First-principles data

PdNi (#166) / MEAM (force field) / cell volume per atom 13.1 A^3/atom
LiNiAl2 (Fm-3m) / PBE / cell volume per atom 12.8 A^3/atom
Cd2ZnTe3 (I-4m2) / PET-MAD-S 1.6 (machine-learned potential) / cell volume per atom 32.8 A^3/atom
Zn2SeTe (#156) / PET-OMAD-S (machine-learned potential) / cell volume per atom 25.2 A^3/atom
Hf3SnSe8 (#164) / optB88-vdW / cell volume per atom 26.3 A^3/atom
Ga2PSb (#160) / PBE / cell volume per atom 25.3 A^3/atom
MgPbS2 (Pmmn) / PBEsol / cell volume per atom 21.7 A^3/atom
CsCl-type CoAl / PBE / cell volume per atom 11.5 A^3/atom
LiFeP (#129) / PBE / cell volume per atom 13.4 A^3/atom
TaIrSi2 (#31) / PET-MAD-S 1.6 (machine-learned potential) / cell volume per atom 14.3 A^3/atom
Ba2N (#166) / PBEsol / cell volume per atom 33.6 A^3/atom; vs lab value: volume 35.03 Å³/atom (293 K, diffraction)
InAl3As4 (#121) / PET-OMAD-S (machine-learned potential) / cell volume per atom 24.1 A^3/atom